According to PBE, Ga5In2P7 in R3m (+1.5% biaxial strain in the (0001) plane) has a volume of 23 Å³ per atom.

According to PBEsol, Al2PAs in R3m has a volume of 22 Å³ per atom.

At the PET-OMAD-S+D3(BJ) (machine-learned potential) level, Sc3In2Al3N8 in Cm (Cm order with 50% unlike pairs) shows a volume of 10 Å³ per atom.

At the PET-OMat-S (machine-learned potential) level, AlBiGaInSb4 in Aem2 (-2% biaxial strain in the (100) plane) shows a volume of 35 Å³ per atom.

According to SevenNet-l3i5 (machine-learned potential), HfO6Pb2Sn in I4/m (+0.8% biaxial strain in the (100) plane) has a volume of 14 Å³ per atom.

According to PBE, HfO8Sn3 in P2/m has a volume of 13 Å³ per atom.

According to PBE+D3, BBe2F2KO3 in R32 (started as C2) has a volume of 12 Å³ per atom. In the lab, it shows a volume of 11.78 Å³/atom (diffraction).

According to r²SCAN, CuScSSe in Pmm2 has a volume of 23 Å³ per atom.